Formula  Space group  System  measured  Theory  Remark  Average volume per atom [A^3/atom]
AuBa2N  R-3m  -  -  PBEsol+D3  -  26.3
TlNO3  R3m  -  TlNO3 (Pnma): volume = 15.61 Å³/atom (300 K, diffraction)  optB86b-vdW  doubtful: it relaxed to a cell whose proportions differ from the given one's by over 8%  16.1
Sn2AuNi2  P3m1  at 9 GPa  -  DFT-PBEsol  -  15.7
In3Ga2As2Bi3  R3m  -  -  DFT-PBEsol  -  31.4
GaYO3  R-3c  -  -  DFT-r2SCAN  -  11.0
Zr3O  R-3c  -  volume = 17.83 Å³/atom (diffraction)  PET-MAD-S 1.6 (machine-learned potential)  -  18.0
NbHfYO6  P-31c  -  -  DFT-r2SCAN  -  13.1
AuY2LiO2Te2  P-4m2  +1.6% uniaxial strain along [100]  -  PET-OMat-S (machine-learned potential)  -  20.3
SrYIr4  F-43m  -  -  DFT-r2SCAN  -  18.4
LaLu3Se4F4  Imm2  -  -  DFT-r2SCAN  -  18.4
In2AlCo4Ge  Pmmm  +3% biaxial strain in the (001) plane  -  DFT-PBEsol  -  13.6
InSc2ZnN  P4/mmm  -  -  rev-vdW-DF2  -  16.7
ZnMg5  R32  -  -  PET-MAD-S 1.6 (machine-learned potential)  -  20.8
ZrMnCoGe  F-43m  -  -  DFT-r2SCAN  -  13.5
LaRh2NiB  P4/mmm  -  -  r2SCAN-L  -  15.1
Nb3Ta4  P6/mmm  -  -  DFT-PBEsol  -  18.0
InPt  R-3m  -  -  MS-B86bl  -  17.6
YTaAs  I4/mmm  +0.75% biaxial strain in the (001) plane  -  optB88-vdW  -  20.7
Sn2Ge3SeTe4  R3m  -0.8% biaxial strain in the (11-20) plane  -  rev-vdW-DF2  -  29.4
Zn2BeSTe2  P6_3mc  +1.5% biaxial strain in the (11-20) plane  -  DFT-PBEsol  -  23.4
Mo6Nb  R-3m  -  -  DFT-HSE06  -  15.7
IrRbAgKH6  F-43m  -  -  DFT-HSE06  -  13.9
Zr4O  Pm-3m  -  -  r2SCAN+rVV10  -  18.7
LaKTe2  R3m  -  LaKTe2 (R-3m): volume = 38.36 Å³/atom (diffraction)  WC  -  38.4
TiN  Pm-3m  -  TiN (Fm-3m): volume = 9.51 Å³/atom (diffraction)  SCAN  doubtful: the cell isn't fully relaxed  11.6
SnNbZr  I4/mmm  -  -  DFT-HSE06  -  21.0
β-K2SO4-type Ba2SiO4  -  -  volume = 15.84 Å³/atom (diffraction)  rigid-ion Morse (force field)  -  16.5
Al2BP3  P3m1  -  -  PET-OMat-S (machine-learned potential)  -  17.8
InAl4AsSb4  R3m  -1.5% uniaxial strain along [11-20]  -  CHGNet 0.3.0 (machine-learned potential)  -  29.5
ordered Cd0.5Hg0.5S  I-42d  -  -  CAM-B3LYP  -  25.9
B5P3Sb2  R3m  -  -  DFT-PBEsol  -  14.0
Mo5La  P4/mmm  -  -  PET-OMAD-S (machine-learned potential)  -  17.5